Ag2Ta2Se5S (space group Cm), -1% uniaxial strain along [010] by DFT (r2SCAN) → maximum first-shell S–neighbour separation r_max 2.698 Å, average transverse strain 0.207 %
GeSb4S7 (space group No. 164), under biaxial strain of +0.75% in the (0001) plane by r²SCAN+rVV10 → strain along the (0001) plane normal -0.682 %
CH4N2Se (space group No. 113), under biaxial strain of +1% in the (001) plane by rVV10 (remark: doubtful) → reciprocal of the direction-averaged inverse hole effective mass 2.126 m₀
C12H14Cl2N2O8 (space group P-1), at 3 GPa by r²SCAN+rVV10 → cell volume per atom 8.6 Å3/atom; vs expt.: C12H14Cl2N2O8 (P-1) at ambient pressure: volume 10.17 Å³/atom (120 K, diffraction)
GaCu8 (space group No. 139) by MACE-MPA-0 (machine-learned potential) → VRH shear modulus G 42.86 GPa, E_VRH 115.4 GPa, C11 211.5 GPa, C12 51.63 GPa, C13 111.3 GPa, C33 156.5 GPa
TaIr (space group Pm-3m) by hybrid DFT (HSE06) → calculated band-gap energy 0.00 eV
TiCu2MgTe4 (space group No. 121) by WC → electron effective mass 0.80 m₀
Zr6MoWN12 (space group Cm), +0.5% uniaxial strain along [010] by DFT (PBEsol) → cell volume per atom 12.2 Å3/atom